Crystal  Symmetry  Case  Theory  Remark  Result  experiment
3R-tungsten disulfide  R3m  sheet, layer count 4  HSE06@PBE  -  theoretical energy gap 1.51 eV  WS2 (R3m): optical gap 1.95 eV (film, 1 layer, 295 K, micro-photoluminescence peak)
tungsten  -  (110) surface plane, 6.7 Å thin film  DFT-PBE  -  work function φ 4.83 eV  work function 5.1 eV (single crystal, (110) face, photoemission)
orthorhombic Nb6Si2CN3  Amm2  -  PET-MAD-S 1.6 (machine-learned potential)  -  mean atomic volume 13.0 Å³ per atom  -
cubic Rh-Bi compound Rh2Bi  Fm-3m  -  DFT (r2SCAN)  -  lattice parameter a 6.165 Å  -
monoclinic hafnium titanium silicide (HfTiSi2)  P21/m  -  DFT-PBE  -  formation energy from the elements -0.77 eV per atom  -
monoclinic tungsten molybdenum selenide (WMoSe4)  C2/m  sheet, layer count 3  DFT (LDA)  -  conduction band minimum below the vacuum level 4.32 eV  -
tetragonal ScSbO4  I-4  Cd atom occupying a Sc lattice site, 1/8 substitution  DFT-PBEsol  -  ΔE_sub 8.47 eV  -
trigonal Al2PAs  P3m1  (11-20) surface plane, 9.9 Å thin film  hybrid DFT (HSE06)  -  conduction band minimum below the vacuum level 3.66 eV  -
trigonal Au-Cu-Sn compound AuCuSn2  P-3m1  -  DFT-PBEsol  -  formation energy from the elements -0.16 eV per atom  -
hexagonal germanium dioxide  -  (0001) surface plane, 7.7 Å thin film  PBE+D3(BJ)  -  IP 8.22 eV  -
monoclinic magnesium zinc oxide (MgZnO2)  Cm  -  DFT (r2SCAN)  -  theoretical largest Eg near the Fermi energy 2.244 eV; theoretical electronic gap between occupied and empty levels 2.244 eV  MgZnO2 (alloy, P63mc): band gap 4.5 eV (film)
trigonal Cu-Bi compound Cu3Bi2  P-3m1  sheet, 1 ML  PBEsol+D3  doubtful  density of electronic states g(E) within roughly 0.2 eV on either side of the Fermi level 0.347 states/eV per atom  -
orthorhombic Cd4S2TeSe  Pmm2  Sb atom occupying a Se lattice site, 1/4 substitution  DFT (r2SCAN)  -  lattice parameter a 4.365 Å; unit-cell edge length b 8.535 Å; lattice parameter c 6.203 Å; average nearest-neighbor distance at the 4-coordinate dopant site 2.772 Å; change in average atomic volume 1.194 %  -
rhombohedral titanium indium oxide (TiIn3O6)  R3  -  DFT-PBE  -  total magnetic moment per atom 0.04 μB per atom  -
ilmenite-type zinc metatitanate  -  (11-20) surface plane, 7.6 Å thin film  DFT-PBEsol  -  surface energy 1.09 J m⁻²  -
monoclinic indium aluminum oxide (InAlO3)  C2/m  (100) surface plane, 6.3 Å thin film  DFT-PBEsol  -  theoretical minimum direct band gap 2.696 eV  -